{"formula": "Na2AuCoO4", "sg": "Cm", "case": "(100) biaxial strain, ε = +1.5%", "xc": "r²SCAN+rVV10", "largest on-site spin moment [Bohr magnetons]": 1.623, "E(ε) − E(0) [meV per atom]": 2.107, "mean biaxial stress (tension positive) [GPa]": 1.621}
{"formula": "NaCdP", "sg": "P63/mmc", "xc": "vdW-DF3-opt1", "cell volume per atom [A^3/atom]": 22}
{"formula": "Hf2SnSb3", "sg": "P-4m2", "xc": "PET-OMAD-S (machine-learned potential)", "E_form [eV per atom]": -0.4}
{"formula": "Cs3RbTe2", "sg": "P-4m2", "case": "(001) biaxial strain, ε = -0.75%", "xc": "PET-OMat-S (machine-learned potential)", "remark": "without LO-TO splitting", "highest-frequency Γ mode without LO–TO splitting [cm-1]": 75}
{"formula": "Ba2Sb2O2Te3", "sg": "C2/m", "xc": "DFT (PBEsol)", "cell volume per atom [A^3/atom]": 28}
{"formula": "Ti3Rh", "sg": "Pm-3m", "xc": "DFT-LDA", "remark": "without LO-TO splitting", "highest-frequency Γ mode without LO–TO splitting [cm-1]": 296}
{"formula": "Mg2NiPd", "sg": "Fm-3m", "xc": "optPBE-vdW", "density of states N(E) averaged over approximately EF ± 0.2 eV [states/eV per atom]": 0.522, "average vF [10⁵ m/s]": 5.845}
{"formula": "Sr3V2O8", "sg": "R-3m", "case": "(10-10) biaxial strain, ε = -1.5%", "observed": "unstrained Sr3V2O8 (R-3m): volume = 14.10 Å³/atom (diffraction)", "xc": "r²SCAN+SOC", "cell volume per atom [A^3/atom]": 14}
{"formula": "TiAu2", "sg": "I4/mmm", "case": "(100) biaxial strain, ε = -2.4%", "xc": "AM05", "density of states N(E) averaged over approximately EF ± 0.2 eV [states/eV per atom]": 0.650, "average vF [10⁵ m/s]": 1.915, "DOS spin polarization near EF [%]": 14.29, "largest on-site spin moment [Bohr magnetons]": 0.168}
{"formula": "In2Al4P3As3", "sg": "P3m1", "case": "(0001) biaxial strain, ε = +2%", "xc": "DFT (PBEsol)", "E(ε) − E(0) [meV per atom]": 8.565, "mean biaxial stress (tension positive) [GPa]": 2.873}
{"formula": "CsRbMg2Bi2", "sg": "P4mm", "xc": "DFT (PBEsol)", "mh* (harmonic average over directions) [mₑ]": 0.384, "VRH shear modulus G [GPa]": 11.10, "VRH Young's modulus [GPa]": 27.61, "elastic stiffness c11 [GPa]": 43.75, "elastic stiffness c12 [GPa]": 6.77}
{"formula": "ScZn2SbS5O", "sg": "P1", "xc": "DFT (PBEsol)", "remark": "doubtful", "one-third of the trace of the high-frequency dielectric tensor": 11.93, "n∞ (orientational average)": 3.453}